With r2SCAN-L, we obtain for Bi substituting for Ru in Ru2Al3 (space group I4/mmm) (1 in 10) a substitutional energy of 4.50 eV.
With PBEsol+DMFT, we obtain for TaRh<sub>3</sub> intermetallic (space group P6<sub>3</sub>/mmc, no. 194) a largest screened d-shell local moment in the paramagnetic phase of 0.071 Bohr magnetons, a maximum instantaneous local moment of a d shell of 1.264 Bohr magnetons and a quasiparticle mass enhancement 1/Z of 1.124.
With WC, we obtain for RuPb<sub>2</sub> intermetallic (space group P4<sub>2</sub>/mnm, no. 136) a near-Fermi-level density of states (DOS, window half-width ≈ 0.4 eV) of 0.560 states/eV per atom.
Experiment gives Ba3Y4O9 (R3) a band gap of 5.59 eV (powder, diffuse reflectance). Calculations on the barium yttrium oxide Ba<sub>3</sub>Y<sub>4</sub>O<sub>9</sub> (space group R3, no. 146) with DFT-HSE06 yield a calculated largest spacing between adjacent energy levels near the Fermi level of 4.858 eV and a calculated energy separation between the highest filled and lowest empty states of 4.858 eV.